DFT results

PBE+D3(BJ) run on TaWS3Te [P3m1] finished: DOS near E_F (about ±0.2 eV) = 0.426 states/eV per atom
PET-OMAD-S (machine-learned potential) run on GaInP2 [P3m1] finished: lowest ω_opt(Γ) (< 0 if imaginary) = 43.50 cm⁻¹
PBEsol run on Hf4ZrN5 [I4/mmm] finished: DOS near E_F (about ±0.2 eV) = 0.304 states/eV per atom
PBEsol run on AlB3N3P [Cm], +3% biaxial strain in the (001) plane (remark: doubtful) finished: average electron effective mass = 0.92 m₀
r2SCAN+rVV10 run on Pb3SO6 [Cmcm] (remark: doubtful) finished: orientationally averaged effective hole mass (harmonic average) = 4.241 m₀
LDA run on rock-salt strontium selenide [Fm-3m, no. 225] finished: atomic volume = 28.9 Å^3/atom [measured: volume = 30.23 Å³/atom (diffraction)]
MACE-MPA-0 (machine-learned potential) run on TiZrCrN3 [P3m1, no. 156] finished: Hill-averaged shear modulus G_H = 115.7 GPa, Hill Young's modulus E_H = 299.5 GPa, elastic constant C11 = 389.9 GPa, elastic constant C12 = 161.3 GPa, elastic constant C13 = 173.0 GPa, elastic constant C33 = 383.9 GPa
SevenNet-0 (machine-learned potential) run on TiSnO4 [C2, no. 5] finished: E_f = -2.21 eV/atom